DFT results

[PBE] dolomite-type SrB2SnO6: calculated Eg (direct) = 4.181 eV
[LDA] c-boron phosphide: calculated bandgap = 1.32 eV [measured: band gap 2.1 eV]
[PBEsol] Cu3ScGa2O6 in C2/m: electron effective mass = 0.57 m_e
[LDA] MoTi in Cmmm: density of electronic states g(E) within roughly 0.2 eV on either side of the Fermi level = 1.078 states/eV per atom, mean Fermi velocity ⟨vF⟩ = 4.894 10⁵ m/s